{"formula": "TaPd2In", "sg": "P4/mmm", "xc": "vdW-DF-cx", "formation energy [eV/atom]": -0.3}
{"formula": "Rb2LiAsF6", "sg": "Fm-3m", "case": "-3.6% uniaxial strain along [001], other dimensions held", "xc": "HSE06", "theoretical smallest direct gap [eV]": 6.320, "hole mass (harmonic mean over directions) [m_e]": 2.252, "energy relative to the unstrained cell [meV/atom]": 3.627, "uniaxial stress, positive in tension [GPa]": -2.368}
{"formula": "Ti2Fe2Rh2ZnAl", "sg": "P-4m2", "xc": "AM05", "theoretical band gap [eV]": 0.0}
{"formula": "Ge₂Bi₂S₅", "sg": "No. 8", "xc": "evGW0@r²SCAN", "theoretical band gap [eV]": 0.9}
{"formula": "Cu₃V", "sg": "No. 221", "xc": "r²SCAN+SOC", "magnetic moment [μB/atom]": 0.8}
{"formula": "MnRbCsCl₄Br₂", "sg": "No. 119", "xc": "PET-OMat-S (machine-learned potential)", "bulk modulus [GPa]": 9}
{"formula": "Al₂In₃P₃As₂", "sg": "No. 8", "xc": "PBEsol", "volume [Å³/atom]": 24}
{"formula": "C8H9NSe", "sg": "P-1", "case": "+1.5% biaxial strain in the (001) plane, other dimensions held", "xc": "HSEsol", "theoretical smallest direct gap [eV]": 2.917}
{"formula": "SnGe3Si6", "sg": "Imm2", "case": "+1.5% shear strain between [001] and [010]", "xc": "optPBE-vdW", "theoretical band gap [eV]": 0.2}
{"formula": "CdCu₂SiTe₄", "sg": "No. 39", "xc": "B3PW91", "onset of strong absorption (10 per μm) [eV]": 2.302, "reflectance at 589 nm [%]": 31.38, "refractive index at 589 nm": 3.494, "extinction coefficient at 589 nm": 0.410, "refractive index at 193 nm": 2.291, "extinction coefficient at 193 nm": 2.332}
{"formula": "La3Ga5SnO14", "sg": "P321", "case": "-3% biaxial strain in the (0001) plane", "measured": "unstrained La3Ga5SnO14 (P321): volume 13.19 Å³/atom (diffraction)", "xc": "r2SCAN", "volume [Å³/atom]": 13}
{"formula": "Zn₄Rh₈CdMgSi₂", "sg": "No. 139", "xc": "r2SCAN", "density [g/cm³]": 9.773, "mean distance to the nearest neighbour [Å]": 2.563, "lattice constant a [Å]": 5.952, "lattice constant c [Å]": 12.26, "mean distance from the Si site to its 8 nearest neighbours [Å]": 2.533}
{"formula": "Ge₆SnSe₈", "sg": "No. 148", "xc": "r²SCAN+rVV10", "theoretical smallest direct gap [eV]": 0.634}
{"formula": "molybdenum diselenide", "sg": "No. 187", "case": "under an applied pressure of 2 GPa", "measured": "MoSe2 (P63/mmc) at ambient pressure: band gap 1.1 eV (indirect)", "xc": "r²SCAN+D3(BJ)", "theoretical band gap [eV]": 0.9}
{"formula": "Fe₃CrV₄", "sg": "No. 123", "xc": "PBEsol", "magnetic moment [μB/atom]": 0.2}
{"formula": "ZnGaF5", "sg": "Immm", "case": "+1.5% uniaxial strain along [100]", "xc": "r2SCAN", "volume [Å³/atom]": 13}
{"formula": "Ga₃IrZr₂", "sg": "No. 166", "xc": "PET-OMat-S (machine-learned potential)", "lowest optical phonon at the zone centre (negative if imaginary) [cm⁻¹]": 44.45}
{"formula": "BaS6", "sg": "C2/c", "xc": "PBEsol", "hole mass (harmonic mean over directions) [m_e]": 0.543}
{"formula": "Al₂Pt₄MnMo", "sg": "No. 99", "xc": "PBEsol", "largest spin moment on one atom [μB]": 3.610}
{"formula": "CAsF₅N₂OSe₂", "sg": "No. 14", "xc": "rVV10", "remark": "without LO-TO splitting", "highest zone-center phonon [cm-1]": 1414}
{"formula": "WLaO₄", "sg": "No. 65", "xc": "PET-OMAD-S (machine-learned potential)", "remark": "doubtful: it relaxed to a cell whose proportions differ from the given one's by over 8%; without LO-TO splitting", "highest zone-center phonon [cm-1]": 807}
{"formula": "Ta₂WS₄Se₂", "sg": "No. 187", "xc": "rev-vdW-DF2", "volume [Å³/atom]": 20}
{"formula": "GaRuMg₂", "sg": "No. 194", "xc": "TM", "volume [Å³/atom]": 17}
{"formula": "RuV₇", "sg": "No. 139", "case": "uniaxial strain ε = -4.5% along [001]", "xc": "HSE06", "theoretical band gap [eV]": 0.0}
{"formula": "BaSrTl2I6", "sg": "R3", "case": "+3% uniaxial strain along [0001]", "xc": "PBEsol+D3", "remark": "doubtful: it relaxed to a cell whose proportions differ from the given one's by over 8%", "hole mass (harmonic mean over directions) [m_e]": 1.039, "energy relative to the unstrained cell [meV/atom]": 0.307, "uniaxial stress, positive in tension [GPa]": 0.084}
{"formula": "ordered Sc₀.₅Al₀.₅N", "sg": "No. 166", "xc": "HSE06", "theoretical smallest direct gap [eV]": 3.881}
{"formula": "FeV2S6", "sg": "C2/m", "xc": "RPA@PBEsol", "remark": "doubtful: it includes the strain energy of another functional's geometry", "formation energy [eV/atom]": -0.8}
{"formula": "ZnPd₂Pt₅", "sg": "No. 139", "case": "(100) in-plane biaxial strain of +2.4%, no out-of-plane cell relaxation", "xc": "PBEsol", "theoretical band gap [eV]": 0.0}
{"formula": "titanium disulfide", "sg": "No. 205", "measured": "TiS2 (P-3m1): bulk modulus 45.9 GPa (by x-ray diffraction under pressure)", "xc": "r²SCAN+D3(BJ)", "bulk modulus [GPa]": 115}
{"formula": "ScBaO₆I", "sg": "No. 149", "xc": "r2SCAN", "formation energy [eV/atom]": -2.2}
{"formula": "21H-silicon carbide", "measured": "SiC (3-layer polytype, F-43m): highest zone-centre phonon 795 cm⁻¹ (Raman)", "xc": "r2SCAN", "remark": "without LO-TO splitting", "highest zone-center phonon [cm-1]": 973}
{"formula": "Ag₆Au₂As", "sg": "No. 71", "xc": "HSE06", "formation energy [eV/atom]": 0.0}